Calculated properties

GW (G₀W₀@r²SCAN) predicts that lithium cyanide (LiCN) (space group R3m) has a calculated band gap of 8.84 eV.
DD-RSH-CAM gives BiITe (space group P3m1) a calculated band gap of 1.74 eV. Experiment gives BiITe (P3m1) an optical gap of 0.45 eV (295 K, indirect edge, includes participating phonon energy, absorption edge).
HSE06 predicts that Cd<sub>5</sub>S<sub>3</sub>Te<sub>2</sub> (space group C2) has a calculated band gap of 1.62 eV. As measured, CdS0.6Te0.4 (alloy) has an optical gap of 1.54 eV (film, direct allowed transition, Tauc plot).
DD-r²SCANH predicts that Cu<sub>3</sub>O<sub>6</sub>Sc<sub>2</sub>Y (space group C2/m) has a calculated band gap of 4.12 eV.
DD-r²SCANH gives AlSnTe<sub>3</sub> (space group P-31m) a calculated band gap of 1.15 eV.
HSE06 gives delafossite PdCoO2 (space group R-3m) (at 10 GPa) a calculated band gap of 0.00 eV. In the lab, PdCoO2 (R-3m) at ambient pressure shows a band gap of 0 eV (a metal, no gap).
HSE06 gives KLuSe2 (space group P-3m1) (-1% biaxial strain in the (10-10) plane) a calculated band gap of 2.86 eV.
HISS gives RhPdZnAl (space group P4mm) (at 6 GPa) a calculated band gap of 0.00 eV.
r2SCAN predicts that Cs2PbBr4 (space group C2/m) (-2% biaxial strain in the (010) plane) has a calculated band gap of 3.11 eV.
PBEsol+SOC predicts that MoVTe4 (space group P-6m2) has a calculated band gap of 0.00 eV.
PBEsol predicts that Mg<sub>3</sub>PbSSe<sub>3</sub> (space group Pmm2) has a calculated band gap of 1.01 eV.
HSE06 predicts that In<sub>4</sub>Sb<sub>3</sub>Se (space group I-42m) has a calculated band gap of 0.00 eV.
LDA predicts that CdGeNa<sub>2</sub>S<sub>2</sub>Se<sub>2</sub> (space group C2) has a calculated band gap of 1.59 eV.
r2SCAN predicts that Nb<sub>2</sub>W<sub>5</sub> (space group R-3m) has a calculated band gap of 0.00 eV.
HSE06 gives zinc-blende MgSe (space group F-43m) (+2.4% biaxial strain in the (111) plane) a calculated band gap of 3.31 eV. When unstrained MgSe (zinc blende, F-43m) is measured, the band gap is 4.05 eV (300 K).
MS1 predicts that Si<sub>6</sub>Ti<sub>2</sub>Zr (space group C222) has a calculated band gap of 0.00 eV.